DFT results

When AlMo2NiO8 (P1, no. 1) is calculated with r²SCAN+U, the B_0 is 196 GPa.
We ran DFT-HSE06 on Ca3O8V2 (Cmce, no. 64) and found that its calculated E_g is 5.36 eV. As measured, Ca3O8V2 (R3c) has an optical gap of 3.5 eV (fundamental absorption boundary, optical absorption).
When HfTe2Tl (R-3m, no. 166) is calculated with G₀W₀@r²SCAN, the Fermi-level band narrowing in r2SCAN-based single-shot GW is -3 %, the r2SCAN+G0W0 occupied QP bandwidth is 8.47 eV and the G_0W_0(r²SCAN) QP spectral weight Z at the Fermi energy is 0.692.
When the (11-3) Ba2MoO6Sr surface (P2_1/c, no. 14) is calculated with DFT-r2SCAN, the E_surf is 0.85 J/m².
We ran r²SCAN+rVV10 on C2H5N3S2 (P2_1, no. 4) and found that its mean atomic volume is 10.8 Å³/atom.
We ran r²SCAN+rVV10 on Ta2NbSe2S4 (Cm) and found that its net transport spin polarization along the majority-spin direction is 0.00 %, its root mean square Fermi velocity is 0.90 10⁵ m/s, its ω_p,min over all directions is 0.15 eV, its bulk resistivity times mean free path, ρ_0λ is 277.8 10⁻¹⁶ Ω m², its best-axis ρλ product is 143.5 10⁻¹⁶ Ω m² and its plasma frequency along the a axis is 0.58 eV.
When NaInGeSe4 (I-4) is calculated with r²SCAN+rVV10, the formation energy per atom is -0.70 eV atom⁻¹.
We ran r²SCANh on CuGaTe4Zn2 (I-42m, no. 121) and found that its calculated minimum direct band gap is 1.74 eV, its calculated fundamental gap including spin–orbit effects is 1.52 eV, its ρ is 5.77 g/cm3 and its formation energy with respect to competing phases is 4 meV atom⁻¹.
We ran DFT-r2SCAN on SrDy2O4 (Fd-3m) and found that its κ_lat along the a axis at 600 K from the phonon Boltzmann equation in r2SCAN is 6.08 W/m·K, its component of the lattice thermal conductivity tensor along b at 600 K (DFT-r2SCAN, BTE) is 6.08 W/m·K, its r2SCAN BTE lattice thermal conductivity along c at 600 K is 6.08 W/m·K, its MFP below which phonons contribute 50% of κ_lat at 600 K (r²SCAN, BTE) is 63.0 nm, its direction-averaged phonon thermal conductivity of the isotopically pure crystal at 600 K from the Boltzmann transport equation with r2SCAN is 6.11 W/m·K and its proportion of heat-carrying phonon scattering due to four-phonon interactions in an r2SCAN BTE calculation at 600 K is 7.0 %.
We ran DFT-r2SCAN on Co7Ge6Sc4 (Im-3m, no. 229) and found that its ρ is 7.18 g/cm3, its formation energy with respect to competing phases is -27 meV atom⁻¹ and its DOS at the Fermi level is 0.30 per eV per atom.
We ran DFT-r2SCAN on brownmillerite Al2Ca2O5 and found that its Debye-averaged speed of sound is 5.47 km s⁻¹, its maximum speed of sound in any direction is 9.37 km s⁻¹, its minimum sound velocity over all directions is 4.03 km s⁻¹, its polycrystalline acoustic impedance is 30.7 MRayl and its Cahill's glass limit of the phonon thermal conductivity at 300 K is 1.48 W/m·K.
When BaPdGe2 (Cmcm) is calculated with DFT-r2SCAN, the superconducting gap variation across the Fermi surface (r2SCAN, SOC-corrected where applicable) is 35 %, the clean-limit London penetration depth (r2SCAN, with any spin-orbit correction) is 60 nm, the intrinsic coherence length ξ_0 (r²SCAN, SOC-corrected where applicable) is 102 nm, the λ⟨ω²⟩ (r2SCAN, with any SOC correction) is 122 meV² and the logarithmic average phonon frequency ω_log in r2SCAN, including any spin-orbit correction is 10.6 meV.
When Ca2Co2GeN (Immm) (double counting: fixed, kelvin: 600, wavelength: 248) is calculated with r²SCAN+DMFT at 600 K with no U on the anions and a fixed double counting, the paramagnetic gap from the DMFT optics calculation is 0.0 eV, the reflectivity at 248 nm (DMFT) is 29 %, the DMFT absorption coefficient at 248 nm is 74.8 per μm, the DMFT optical conductivity integrated up to 0.5 eV, normalized to the band-structure value is 87 %, the DMFT solar absorptance of a flat metal surface is 49 % and the light transmittance τ_v (metal film, thickness 10 nm, DMFT) is 44 %.
When AgDySe2 (I4_1md, no. 109) is calculated with r²SCANh, the high-frequency dielectric constant ε_∞ is 7.41, the lowest zone-centre optical mode frequency is -18 1/cm and the highest zone-centre phonon wavenumber with the longitudinal-optical (LO) correction is 220 1/cm.
When C15 HfNi2 (Fd-3m, no. 227) is calculated with DFT-r2SCAN, the formation energy per atom is -0.46 eV atom⁻¹.
We ran r²SCAN+rVV10 on S2Sc3Te2 (C2/m, no. 12) and found that its plasma frequency along the a axis is 2.26 eV, its b-axis plasma frequency is 3.62 eV, its plasma energy along the c direction is 2.46 eV and its maximum plasma frequency over all directions is 3.62 eV.
When AlY (Cmcm, no. 63) is calculated with DFT-r2SCAN, the calculated E_g is 0.00 eV.
When Bi4O7 (P-1, no. 2) is calculated with AMSET (on r²SCAN's bands), the electron mobility in the photodiode is 9.2 cm²/(V s) and the hole mobility in the photodiode is 2.1 cm²/(V s).
When As2Se2Te (R-3m, no. 166) is calculated with HSE06, on the structure from r²SCAN+rVV10, of the electrons alone, at long wavelengths, the birefringence Δn calculated with HSE06 is 2.084 and the index of refraction calculated with HSE06 is 5.847.
When ε-Ti2N (P42/mnm) is calculated with r²SCAN+DMFT at 600 K with no U on the anions, the DMFT optical conductivity integrated up to 0.5 eV, normalized to the band-structure value is 93 %, the light transmittance τ_v (metal film, thickness 10 nm, DMFT) is 25 %, the DMFT solar absorptance of a flat surface is 46.7 %, the DMFT absorption coefficient at 5000 nm is 34.3 per μm, the reflectivity at 5000 nm (DMFT) is 90 % and the paramagnetic gap from the DMFT optics calculation is 0.0 eV.
When wurtz-stannite Ag2GeHgS4 (carriers: holes, per-atom: 0.1) is calculated with DFT-r2SCAN, the superconducting critical temperature T_c at a hole concentration of 0.1 per atom in r2SCAN is 0.4 K, the superconducting critical temperature T_c at a hole doping of 0.1 per atom (anisotropic theory, r2SCAN) is 0.5 K, the electron-phonon coupling strength calculated with r2SCAN at a hole concentration of 0.1 per atom is 0.44 and the r2SCAN ω_ln for hole doping of 0.1 per atom is 7.8 meV.
We ran Boltzmann equation in r²SCAN+U on Bi2Fe4O9 (Pbam, no. 55) and found that its wave-like tunneling fraction of the lattice thermal conductivity at 300 K from the Boltzmann transport equation with r2SCAN+U is 12.23 % and its mean fractional linewidth ⟨Γ/ω⟩ at T = 300 K from the r2SCAN+U phonon Boltzmann equation is 3.01 %.
When tetragonal double perovskite GaO6SbSr2 is calculated with r²SCANh, the calculated E_g is 3.22 eV. When it is measured, the band gap is 3.52 eV (powder, 295 K, diffuse reflectance).
We ran DFT-r2SCAN on the (010) IrMn2 surface (Cmcm, no. 63) and found that its work function φ is 4.42 eV.